Simulation summary

## zinc-blende ZnSe [F-43m], -2% biaxial strain parallel to (110)
DFT (PBEsol) results
remark: without LO-TO splitting
highest phonon wavenumber at q = 0 (without LO–TO splitting): 220 cm-1
experimental value: unstrained ZnSe (zinc blende, F-43m): highest zone-centre phonon = 205 cm⁻¹ (powder, 300 K, Raman scattering)

## D019 Fe3Sn [P63/mmc], +1.2% biaxial strain in the (0001) plane
r2SCAN meta-GGA results
remark: without LO-TO splitting
highest phonon wavenumber at q = 0 (without LO–TO splitting): 266 cm-1